Calculated properties

InGaAl2N3P in Cm | CAM-B3LYP | calculated band gap: 3.24 eV
Ag2Au3Sn in C2 | HSE06 hybrid DFT | calculated band gap: 0.00 eV
(11-20) trigonal CaPb2Te3 surface in P-3m1, no. 164, 11.3 Å film | HSE06 hybrid DFT | calculated band gap: 1.30 eV
MgPbSSe in P-6m2, (11-20) surface, 5.9 Å film | HSE06@PBE | calculated band gap: 1.20 eV
(001) orthorhombic Y2AgSe surface in Cmcm, no. 63, 6.2 Å film | HISS | calculated band gap: 0.00 eV
orthorhombic ordered K0.2Na0.8I in Immm, no. 71 | WC | calculated band gap: 3.47 eV
orthorhombic Rb2KV3Cl18 in Imm2, no. 44 | GGA-PBEsol | calculated band gap: 0.74 eV
rhombohedral Rb2CdSnCl6 in R-3, no. 148 | HSE06 hybrid DFT | calculated band gap: 2.98 eV
monoclinic GeAsSe in C2/m, no. 12, 2D form, 5 layers | HSE06+D3 | calculated band gap: 1.19 eV
FeCoNi, thin film exposing the (001) face, about 11 Å thick (on the ordered crystal's own axes) | HISS | calculated band gap: 0.00 eV
MnNi3Ga, (110) film, about 8 Å thick (on the ordered crystal's own axes), with Pd for the outermost Ni | HISS | calculated band gap: 0.00 eV
monoclinic VMoSn3Te10 in Cm, no. 8 | HSE06 hybrid DFT | calculated band gap: 0.00 eV
V3C, thin film exposing the (100) face, about 8 Å thick, with Nb for the outermost V | HSE06 hybrid DFT | calculated band gap: 0.00 eV
monoclinic VH4O2I2 in C2/m, no. 12 | GGA-PBEsol | calculated band gap: 0.73 eV
monoclinic Pt2GaSi in P2_1/m, no. 11 | DFT-LDA | calculated band gap: 0.00 eV
monoclinic scandium aluminate (ScAlO3) in P2_1/m, no. 11, (010)-oriented surface, 8.1 Å film | HSE06 hybrid DFT | calculated band gap: 4.89 eV
Mg2ZnTe3 in Cc, (010) surface, 13.4 Å film | rev-vdW-DF2 | calculated band gap: 2.06 eV
orthorhombic copper germanate in Pmma, no. 51, 2D form, 1 layer | HSE12 (remark: not the ground state) | calculated band gap: 4.34 eV; vs observed: bulk CuGeO3 (Pmma): optical gap 3.5 eV (roughly, at an unstated temperature, from the absorption edge)
(10-10) cubic YPo surface in Fm-3m, no. 225, 3.8 Å film | HSE06 hybrid DFT | calculated band gap: 0.00 eV
(100) orthorhombic ordered Mg0.5Zn0.5O surface in Pmma, no. 51, 6.4 Å film | GW (G₀W₀@r2SCAN) | calculated band gap: 4.90 eV; vs observed: Mg0.5Zn0.5O (alloy, P63mc): band gap 4.5 eV (film)
(110) cubic Mg2NiAg surface in Fm-3m, no. 225, 11.1 Å film | HLE17 | calculated band gap: 0.00 eV
(001) cryolite-type sodium hexafluoroscandate surface, 12.2 Å film | HSE06 hybrid DFT | calculated band gap: 8.20 eV
(010) monoclinic Pd5Au2Zn2 surface in C2/m, no. 12, 7.9 Å film | HISS | calculated band gap: 0.00 eV
YZn3, thin film exposing the (001) face, about 10 Å thick, with Li for the outermost Zn | HSE06 hybrid DFT | calculated band gap: 0.00 eV